Simulation summary

We ran PET-MAD-S 1.6 (machine-learned potential) on BaAlS2F [P4/mmm, #123] and found that its C44 is 71.43 GPa. We ran PBEsol on Na2MgSn [P63/mmc, #194] (+1.5% (0001) biaxial strain) and found that its strain energy is 2.689 meV per atom and its mean in-plane stress σ∥ (positive = tensile) is 1.138 GPa. When AlN [P63/mmc, #194] (NiAs-type starting geometry) is calculated with r²SCAN, the E − E(P63/mmc) is 235.3 meV per atom. When WReSe3Te [P3m1] (at 6 GPa) is calculated with r²SCAN+D3(BJ), the a is 3.334 Å, the lattice parameter c is 12.36 Å, the calculated density is 10.25 g/cm^3, the mean nearest-neighbor separation is 2.532 Å and the ⟨dNN⟩ (W site, 6-fold coordination) is 2.604 Å. We ran HSE06@PBE on Na3AgO [Pm-3m, #221] (ε_biax = -2.4% in the (001) plane, all other strains zero) and found that its computed E_gap is 0.42 eV. Experimentally, FePt3 (Pm-3m) has an ordered moment of 3.3 μB (for Fe, neutron diffraction). When FePt3 [P4/mmm, #123] is calculated with r²SCAN, the near-Fermi-level density of states (DOS, window half-width ≈ 0.4 eV) is 0.707 states/eV per atom and the maximum spin magnetic moment on a single atom is 3.532 μB. When ScTaO4 [Cmc21, #36] (at 10 gigapascals) is calculated with SevenNet-l3i5 (machine-learned potential), the average volume per atom is 12.0 Å³/atom. When CaSn [Cmcm] (-2% uniaxial strain along [001]) is calculated with WC, the average volume per atom is 29.3 Å³/atom.